| crystal | symmetry | case | functional | result | observed |
|---|---|---|---|---|---|
| HfO2 | Pca21 | -1.2% biaxial strain in the (001) plane | SevenNet-l3i5 (machine-learned potential) | strain-induced change in total energy 4.691 meV/atom; mean in-plane stress σ∥ (positive = tensile) -5.648 GPa | - |
| B2 RuAl | Pm-3m | - | DFT-r2SCAN | N(E) within ~0.2 eV of EF 0.762 states/eV per atom; average Fermi velocity 5.770 10⁵ m/s; melting point 2647 K | melting point = 2000 °C (congruent, approximate) |
| Mo1 Se2 Te2 V1 | - | 2D sheet | DFT-r2SCAN | N(E) within ~0.2 eV of EF 0.436 states/eV per atom | - |
| O4 Pb1 Sr2 | I4/mmm, tetragonal | P = 4 GPa | DFT-PBE | calculated lowest direct band-gap energy E_dir 1.789 eV | O4 Pb1 Sr2 (orthorhombic Pbam) at ambient pressure: band gap = 1.75 eV (powder, 300 K, UV-Vis diffuse reflectance) |